Calculated properties

Crystal & Symmetry & System & Theory & Remark & Result & experimental value \\
\hline
Au2BrI & Amm2 & - & HSE06+SOC & - & calculated Eg 0.00 eV & - \\
YScInN3 & #156 & ε_[0001] = -1%, uniaxial & DFT (PBEsol) & doubtful & hole conductivity effective mass (directional harmonic mean) 0.554 m0 & - \\
TiMn3Ag2O8 & #36 & - & DFT (r2SCAN) & - & maximum spin magnetic moment on a single atom 3.760 μ_B & - \\
ordered W0.25Mo0.75S1.75Se0.25 & #156 & ε_biax = +2% in the (0001) plane & PBE+D3(BJ) & doubtful: the gap is so narrow that the bands may be inverted & hole conductivity effective mass (directional harmonic mean) 0.786 m0 & - \\
ordered Cd0.5Hg0.5S0.5Se0.5 & #156 & - & Stillinger-Weber (force field) & without LO-TO splitting & highest optical phonon frequency at Γ 345 cm-1 & - \\
GeZrO3 & #221 & - & hybrid DFT (HSE06) & - & calculated minimum direct energy gap 2.851 eV & - \\
ordered CdSe0.5Te0.5 & #160 & ε_biax = +3% in the (0001) plane & PET-OMat-S (machine-learned potential) & - & average volume per atom 34.3 Å3/atom & - \\
Sn3N4 (tin nitride) & #220 & - & r2SCAN+D3(BJ)-ATM & - & average volume per atom 14.7 Å3/atom & - \\
ZnTe (zinc telluride) & - & - & SevenNet-l3i5 (machine-learned potential) & - & average volume per atom 29.6 Å3/atom & volume = 28.22 Å³/atom (diffraction) \\
tau-Sc2Ni21B6 & - & - & DFT (PBE) & - & heat of formation -0.38 eV atom⁻¹ & - \\
K2Zn6O7 & #136 & under biaxial strain of -2.4% in the (001) plane, other dimensions fixed & DFT (r2SCAN) & doubtful & hole conductivity effective mass (directional harmonic mean) 1.421 m0; energy relative to the unstrained structure 11.19 meV per atom & - \\
Cd5SSe2Te2 & Imm2 & - & DFT (PBEsol) & - & density 7.053 g/cc; mean NN distance 2.787 Å; cell parameter a 4.006 Å; lattice parameter b 5.789 Å; lattice constant c 20.45 Å; average distance from the Cd site to its 6 nearest neighbors 2.878 Å & - \\
ordered In0.5Al0.5Se0.5Te0.5 & #156 & - & DFT-LDA & - & electron band mass 0.11 m0 & - \\
BeSe & Fm-3m & - & DFT (PBEsol) & - & θD from the mean sound velocity 510.6 K & - \\
ordered Mg0.2Zn0.8S & #160 & ε_biax = -1.5% in the (0001) plane & DFT (PBEsol) & - & average volume per atom 19.5 Å3/atom & - \\
Li2AgNbO4 & P-6m2 & at 12 GPa & DFT (PBEsol) & - & cell parameter a 3.435 Å; lattice constant c 8.730 Å; density 5.187 g/cc; mean NN distance 1.959 Å; min. O–1NN distance 1.879 Å; maximum first-shell bond length around oxygen 2.044 Å & - \\